At the r2SCAN meta-GGA level, Ba$_3$Zn$_2$Sn$_4$ (C2/m, #12) shows a shortest distance from Sn to its first shell of neighbours of 2.640 Å and a longest distance from Sn to its first shell of neighbours of 2.920 Å. At the r2SCAN meta-GGA level, SrNi2Ga2 (I4/mmm) (on the lattice of SrNi2Si2) shows a mean distance to the nearest neighbour of 2.507 Å and a mean distance from the Ga site to its 4 nearest neighbours of 2.337 Å. Measurements on unstrained Pt7Cu (Fm-3m) find a volume of 14.77 Å³/atom (diffraction). At the GGA-PBEsol level, Pt$_7$Cu (Fm-3m, #225) ((001)-plane biaxial strain: +3%) shows a volume of 14.9 Å³/atom. According to r2SCAN meta-GGA, HfTiW2C3 (Cm) has a mean distance from the Hf site to its 5 nearest neighbours of 2.255 Å. According to LAK, In$_2$ZrBr$_6$ (R-3, #148) (remark: doubtful) has a hole mass (harmonic mean over directions) of 0.965 m_e. At the PBEsol+DMFT level, NbCr$_3$C$_4$ (Pm-3m, #221) (ε$_{biax}$ = -3% in the (001) plane, all other strains zero) shows a largest lasting moment of a d shell in the paramagnet of 0.629 μB, a largest instantaneous moment of a d shell of 1.982 μB and a mass enhancement of the quasiparticles of 1.609. According to r2SCAN meta-GGA, Y$_2$NiPdAs$_2$ (Pmc2$_1$, #26) (+1.6% [010] uniaxial strain) has a longest distance from Ni to its first shell of neighbours of 2.341 Å and a mean transverse strain of -0.631 %. As measured, LuVO4 (I41/amd) has a band gap of 3.8 eV (single crystal). At the HSE06 hybrid DFT level, scheelite lutetium orthovanadate shows a calculated band gap of 4.30 eV. At the r2SCAN meta-GGA level, TiPd$_2$ (I4/mmm, #139) shows a density of states within about 0.2 eV of the Fermi level of 0.651 states/eV per atom and a mean Fermi velocity of 3.382 10⁵ m/s. According to r2SCAN meta-GGA, Zr4Ir2Co (R-3m) (at 4 GPa) has a magnetic moment of 0.18 μB/atom. According to PBEsol+DMFT, TiIrCuAl$_5$ (P3m1, #156) ((0001)-plane biaxial strain: +1%) has a largest lasting moment of a d shell in the paramagnet of 0.262 μB, a largest instantaneous moment of a d shell of 1.696 μB and a mass enhancement of the quasiparticles of 1.135. In the lab, unstrained WAlO4 (C2/m) shows a volume of 9.78 Å³/atom (diffraction). According to PET-OMAD-S (machine-learned potential), WAlO$_4$ (Cmmm, #65) (+1.5% [010] uniaxial strain) has a volume of 10.0 Å³/atom. According to r²SCAN+rVV10, SnGeSeTe (R3m, #160) (+1% [0001] uniaxial strain) has a volume of 27.4 Å³/atom. At the r2SCAN meta-GGA level, Nb$_4$Pd$_3$PtSi$_8$ (I-42m, #121) shows a density of 7.614 g/cm³, a mean distance to the nearest neighbour of 2.564 Å, a lattice constant a of 5.201 Å, a lattice constant c of 17.91 Å and a mean distance from the Pd site to its 8 nearest neighbours of 2.545 Å. In experiments on unstrained FeCo2Ge (Fm-3m), the saturation moment per atom is 1.39 μB (at 4.2 or 5 K). At the DFT-LDA level, Heusler FeCo$_2$Ge ((110)-plane biaxial strain: -2%) shows a magnetic moment of 1.25 μB/atom. At the r2SCAN meta-GGA level, CsCN (cesium cyanide) (Pmmn, #59) shows a calculated smallest direct gap of 5.688 eV. According to v2-sregTM, Au$_2$GaAl$_2$ (Cmc2$_1$, #36) (remark: doubtful) has a density of states within about 0.2 eV of the Fermi level of 0.310 states/eV per atom. At the HSE06 hybrid DFT level, CsBaP (F-43m, #216) (remark: doubtful: two programs disagree under PBEsol) shows a refractive index at 193 nm of 1.723 and an extinction coefficient at 193 nm of 1.635. According to PET-OMAD-S (machine-learned potential), La$_4$ZrN$_5$ (I4/m, #87) has a shear modulus (Hill average) of 33.55 GPa, a Young's modulus (Hill average) of 93.35 GPa, an elastic constant C11 of 175.8 GPa, an elastic constant C12 of 127.3 GPa, an elastic constant C13 of 122.5 GPa and an elastic constant C33 of 189.3 GPa. At the GGA-PBEsol level, Pt$_4$Cu$_2$Se$_3$S$_3$ (P3m1, #156) shows a formation energy of -0.26 eV/atom. According to r2SCAN meta-GGA, Pd$_5$Ni$_4$ (Immm, #71) (-1% [100] uniaxial strain) has a lattice constant a of 2.690 Å, a lattice constant b of 8.081 Å, a lattice constant c of 10.97 Å, a density of 10.68 g/cm³, a mean distance to the nearest neighbour of 2.574 Å and a shortest distance from Pd to its first shell of neighbours of 2.552 Å. According to TM, Rh$_8$Cu (I4/mmm, #139) (remark: doubtful: it includes the strain energy of another functional's geometry) has a formation energy of 0.06 eV/atom. According to HSE06 hybrid DFT, TaTi5Pt2 (P-4m2) has a density of states within about 0.2 eV of the Fermi level of 0.648 states/eV per atom, a shear modulus (Hill average) of 80.36 GPa, a Young's modulus (Hill average) of 211.0 GPa, an elastic constant C11 of 317.5 GPa, an elastic constant C12 of 118.7 GPa and an elastic constant C13 of 122.7 GPa. According to r2SCAN meta-GGA, In$_4$NP$_2$Sb (Pm, #6) has a formation energy of -0.07 eV/atom. According to r2SCAN meta-GGA, BaLaAlS$_4$ (P2$_1$/m, #11) has an electron effective mass of 0.71 m_e. According to GGA-PBEsol, Rb$_2$NiH$_4$ (I4/mmm, #139) has a lowest optical phonon at the zone centre (negative if imaginary) of 58.10 cm⁻¹. At the TM level, RhPd (I41/amd) (+3% uniaxial strain along [001], other dimensions held) shows a density of states within about 0.2 eV of the Fermi level of 1.790 states/eV per atom, a mean Fermi velocity of 2.901 10⁵ m/s, an energy relative to the unstrained cell of 12.63 meV/atom and a uniaxial stress, positive in tension of 9.427 GPa. According to GGA-PBEsol, KAsH4 (C2) has a density of 2.264 g/cm³, a mean distance to the nearest neighbour of 1.838 Å, a lattice constant a of 6.922 Å, a lattice constant b of 4.549 Å, a lattice constant c of 5.501 Å and a β of the conventional cell of 91.09 °. At the PET-MAD-S 1.6 (machine-learned potential) level, Ca$_3$MgC$_4$N$_8$ (R-3m, #166) shows an elastic constant C44 of 13.66 GPa and a Poisson's ratio (Hill average) of 0.337. According to GGA-PBEsol, Ru4Co2MnNi (Amm2) has a bulk modulus of 298 GPa. At the r2SCAN meta-GGA level, Cd3Zn2Se5 (I-4m2) shows a volume of 26.3 Å³/atom. According to HSE06 hybrid DFT, Ba5Hf4O13 (I4/mmm) (-1% uniaxial strain along [001]) has a calculated band gap of 5.11 eV.